SiCO₄ [C2] | MACE-MPA-0+D3(BJ) (machine-learned potential) | V/N 13.7 Å³ per atom
ordered CdS₀.₇₅Te₀.₂₅ [P3m1] | r²SCAN | V/N 27.7 Å³ per atom
1T-NbSe2 [P-3m1], -1% biaxial strain in the (0001) plane | GFN1-xTB (tight binding) | V/N 17.0 Å³ per atom; vs observed: unstrained NbSe2 (P-6m2): volume = 21.56 Å³/atom (diffraction)
KAgB2H8 [P3m1] | PBEsol | V/N 12.8 Å³ per atom
Sn₂MnLa [Cmcm] | PBE | V/N 25.4 Å³ per atom
CoCu2 [Fm-3m] | EAM (force field) | V/N 14.2 Å³ per atom
Ta3V3GaGe [R3], +0.75% biaxial strain in the (10-10) plane | PET-MAD-S 1.6 (machine-learned potential) | V/N 15.4 Å³ per atom
ordered Na₀.₅Li₀.₅CuSe [P4mm] | LDA | V/N 16.5 Å³ per atom
ordered Sr₀.₅Ca₀.₅Ti₀.₅Zr₀.₅O₃ [F-43m] | PBE | V/N 13.1 Å³ per atom
hafnium monosilicide [P6₃/mmc], atoms initially in the NiAs-type arrangement | PET-MAD-S 1.6 (machine-learned potential) (remark: doubtful: it relaxed to a cell whose proportions differ from the given one's by over 8%) | V/N 19.4 Å³ per atom; vs observed: HfSi (Pnma): volume = 16.97 Å³/atom (diffraction)
ZrTaC2 [R-3m] | CHGNet 0.3.0 (machine-learned potential) | V/N 12.1 Å³ per atom
fluorite-type CuAl₂ [Fm-3m] | vdW-DF-cx | V/N 15.8 Å³ per atom; vs observed: CuAl2 (I4/mcm): volume = 14.96 Å³/atom (diffraction)